Computed values

* InS [Pnnm]: hybrid DFT (HSE06) lattice parameter along the a axis 4.889 Å, b 10.56 Å, c-axis lattice parameter 3.957 Å; vs experiment: a = 4.451, b = 10.65, c = 3.946 Å (orthorhombic, single crystal, 275 K, single-crystal X-ray diffraction, on the paper's own axes)
* AgZn2BO4 [I-42m]: DFT (PBEsol) directionally averaged hole effective mass (harmonic mean) 1.420 m₀, G_Hill 45.25 GPa, Hill-averaged Young's modulus 124.2 GPa, c11 234.3 GPa, c12 161.4 GPa
* Ti2Rh [I4/mmm], rhodium-site hafnium (Hf(Rh)), 1 in every 9 substituted: optPBE-vdW ΔE_sub 2.89 eV
* ordered SnS1.5Se0.5 [P3m1], tin-site aluminum (Al(Sn)) (next to 6 S), 1 in every 8 substituted: PBEsol+D3(BJ) (remark: doubtful) net magnetic moment of the simulation cell (spin only) 0.004 μB, highest spin moment of any atom 0.001 μB
* Li2Ba2SbBi [P-6m2], bismuth-site selenium (Se(Bi)), 1 in every 4 substituted: rev-vdW-DF2 ΔE_sub -1.01 eV
* TaCu2Zn3 [P4/mmm], (110) slab, 4.0 Å slab: r²SCAN+SOC E_vac − E_F 4.37 eV
* HfZrN2 [P-6m2]: DFT (r2SCAN) (remark: doubtful) ⟨v_F⟩ 4.725 10⁵ m/s
* PuMn2Si2 [I4/mmm], (100) slab, 5.7 Å slab: PBEsol+SOC (remark: doubtful: the run may have ended in a false, metastable or unconverged electronic or spin state) electronic density of states near the Fermi level (within about 0.2 eV) 1.760 states/eV per atom